Computed values

| formula | space group | system | theory | remark | result | measured |
|---|---|---|---|---|---|---|
| P-AuBr | - | 2D form, 3-layer | vdW-DF-cx | - | E_vac − E_CBM 3.87 eV | - |
| HfO2 | P42/nmc | (100) surface, 8.9 Å film | GGA-PBEsol | - | ionization potential 5.11 eV | - |
| (100)-oriented monoclinic CN2Ti3 surface | C2/m, monoclinic | 4.5 Å thick layer | r²SCAN | - | DOS near EF (about ±0.2 eV) 0.399 states/eV per atom | - |
| monoclinic Al4Ga4InN10Y | Pm, monoclinic | - | GGA-PBEsol | - | formation energy referenced to the R3m phases of Ga2InAl2N5 and Ga2YAl2N5 -16.85 meV/atom | - |
| tetragonal YC2 | I4/mmm | - | DFT-LDA | doubtful: it includes the strain energy of another functional's geometry | E_form -0.17 eV/atom | formation enthalpy = -90.9 kJ/mol (give or take 0.059, at 298 K, by Knudsen effusion mass spectrometry) |
| rhombohedral Mg2O6SiSn | R3, rhombohedral | Cu_Mg center (site 1 of 2), substitution level 1/8 | GGA-PBEsol | - | lattice constant a 5.041 Å; c-axis length 13.63 Å; ⟨dNN⟩ (dopant site, 6-fold coordination) 2.122 Å; volumetric strain based on volume per atom 0.003 % | - |
| Si2Ge2H | - | sheet, with Cl for the outermost H | GGA-PBEsol | - | E_vac − E_CBM 5.33 eV | - |
| GaAlN2 | P3m1 | (11-20) surface, 6.3 Å film | HSE06@PBE | - | ionization potential 6.73 eV | - |
| MnRh | - | (110)-cut slab, ca. 8 Å thick, outermost manganese exchanged for rhenium | GGA-PBEsol | - | total magnetic moment per atom 0.71 Bohr magnetons per atom | - |
| Li2MgSnGe2 | R3m | (11-20) surface, 6.8 Å film | GGA-PBE | - | E_vac − EF 4.12 eV | - |
| Al8As7Bi | Pmm2 | - | GGA-PBEsol | - | lattice constant a 4.076 Å; cell length b 8.160 Å; c-axis length 11.50 Å | - |
| tetragonal O3W | P4/ncc, tetragonal | - | HSE06@PBE | - | calculated lowest direct bandgap 2.637 eV | O3W (P21/c): smallest direct gap = 3.5 eV (direct optical gap, photoelectrochemical) |
| (11-20)-oriented delta-NW surface | P-6m2, hexagonal | 8.6 Å thick layer | PW91 | - | DOS near EF (about ±0.2 eV) 0.521 states/eV per atom | - |
| tetragonal O3SrTi | - | - | SevenNet-l3i5 (machine-learned potential) | - | E_form -3.14 eV/atom | O3SrTi (Pm-3m): formation enthalpy = -1671 kJ/mol, or -3.463 eV/atom (298 K, Kubaschewski's thermochemical tables) |
| (100)-oriented orthorhombic Ag2CuSn surface | Pmmn, orthorhombic | 7.1 Å thick layer | GGA-PBEsol | - | DOS near EF (about ±0.2 eV) 0.335 states/eV per atom | - |
| rhombohedral S2Ta | R-3m, rhombohedral | 2D form, 2-layer | rev-vdW-DF2 | - | E_vac − EF 5.19 eV | S2Ta (P63/mmc): work function = 5.6 eV |
| (11-20)-oriented rhombohedral Be3CdS3Se surface | R3m, rhombohedral | 9.0 Å thick layer | GGA-PBEsol | - | ionization potential 5.41 eV | - |
| HgCd2S2Se | P3m1 | (11-20) surface, 4.3 Å film | MACE-MPA-0 (machine-learned potential) | - | E_surf 0.18 J m⁻² | - |
| Nb2SSeTe2 | - | 2D form | WC | - | E_vac − EF 5.10 eV | - |
| HfTiCO | R3m | neutral Ti-on-Hf antisite, 28-atom cell | r²SCAN | - | average outward movement of the atoms coordinating the defect site -0.021 Å; maximum displacement of a host atom from its unrelaxed position 0.025 Å | - |
| K4ZnP2 | R-3m | neutral Zn vacancy, 28-atom cell | r²SCAN | - | total spin moment per cell 2 Bohr magnetons; maximum local spin moment 0.294 Bohr magnetons | - |
| trigonal GaIn3SSe3 | P3m1, trigonal | neutral V_S center, 32-atom supercell | r²SCAN | - | calculated widest band gap in the vicinity of the Fermi level 0.615 eV; calculated energy gap between occupied and unoccupied states 0.615 eV | - |
| orthorhombic Ge3Pt2 | Pnma, orthorhombic | - | PW91 | - | DOS near EF (about ±0.4 eV) 0.260 states/eV per atom | - |
| (10-10)-oriented hexagonal B2Re surface | - | 7.6 Å thick layer | r²SCAN | doubtful: it includes the strain energy of another functional's geometry | E_surf 3.35 J m⁻² | - |
| monoclinic HfSSe | Cm, monoclinic | 2D form, 2-layer | PBE0@PBE | - | ionization potential 6.65 eV | - |
| tetragonal Al2GaN4Y | P-42m, tetragonal | Cd_Al center, substitution level 1/8 | GGA-PBEsol | doubtful | total spin moment per cell 0.448 Bohr magnetons; maximum local spin moment 0.039 Bohr magnetons | - |
| cubic CZr | - | Ta_Zr center, substitution level 1/16 | revPBE | doubtful: it includes the strain energy of another functional's geometry | substitution energy E_sub 0.23 eV | - |
| orthorhombic PdPtSi2 | Pmc2_1, orthorhombic | Ga_Pt center, substitution level 1/8 | GGA-PBEsol | - | DOS near EF (about ±0.4 eV) 0.289 states/eV per atom | - |
| (11-20)-oriented hexagonal N3TaW2 surface | P-6m2, hexagonal | 5.8 Å thick layer | rev-vdW-DF2 | - | DOS near EF (about ±0.2 eV) 0.467 states/eV per atom | - |
| trigonal MoS3TeW | P3m1, trigonal | - | rVV10 | - | mean atomic volume 20.3 Å³ per atom | - |
| Cd4Te3S | P-43m | - | PET-OMat-S (machine-learned potential) | - | mean atomic volume 33.6 Å³ per atom | - |
| tetragonal B2Co2Y | I4/mmm, tetragonal | - | GGA-PBE | - | lattice constant a 3.546 Å; c-axis length 9.422 Å; mass density 6.402 g/cc; mean NN distance 2.176 Å; shortest nearest-neighbor distance 1.998 Å | a = 3.561, c = 9.358 Å (powder, X-ray diffraction) |